DFT results

Q: What does rMS-RPBEl give for CrSbSe$_3$ [Pnma]?
A: The theoretical maximum gap around the Fermi energy is 0.825 eV and the theoretical ε(lowest unoccupied) − ε(highest occupied) is 0.825 eV.
Experimentally, it has a band gap of 0.7 eV (polycrystal, resistivity against temperature).